Calculated properties

| crystal | symmetry | case | method | remark | theoretical VBM–CBM gap [eV] | observed |
|---|---|---|---|---|---|---|
| cubic CsPbBr3 | Pm-3m | +1% biaxial strain in the (111) plane | DFT-HSE06 | - | 2.3 | - |
| Mo₂Se₃Te | Imm2 | +3% biaxial strain in the (010) plane | r²SCAN+rVV10 | - | 0.3 | Mo2Se3Te (alloy, P63/mmc): optical gap = 1.42 eV (1 layer, photoluminescence peak) |
| In3GaSe3S | P3m1 | +3% biaxial strain in the (0001) plane | GW (G₀W₀@PBE) | doubtful: the gap is so narrow that the bands may be crossed or inverted | 0.1 | - |
| MoSSe | P-3m1 | - | GFN1-xTB (tight binding) | doubtful: it relaxed to a cell whose proportions differ from the given one's by over 8% | 1.0 | MoSSe (P3m1): band gap = 1.96 eV (film, 1 layer, 13 K, scanning tunnelling spectroscopy) |
| half-Heusler YPtSb | - | -2% biaxial strain in the (001) plane | DFT-HSE06 | - | 0.9 | unstrained YPtSb (F-43m): band gap = 0.16 eV (high-temperature resistivity) |
| HfZrMoSe₆ | - | free-standing 2D crystal | DFT (LDA) | - | 0.0 | - |
| SiGe | Ama2 | +1.6% uniaxial strain along [100], other dimensions held | GFN1-xTB (tight binding) | - | 0.3 | Si0.5Ge0.5 (alloy, amorphous): optical gap = 1.43 eV (film, hydrogenated a-Si,Ge:H, about 50 at.% Ge, magnetron sputtered, Tauc plot) |
| Si₅Ge₃ | P4̄3m | -2% biaxial strain in the (110) plane | B3LYP | - | 1.4 | - |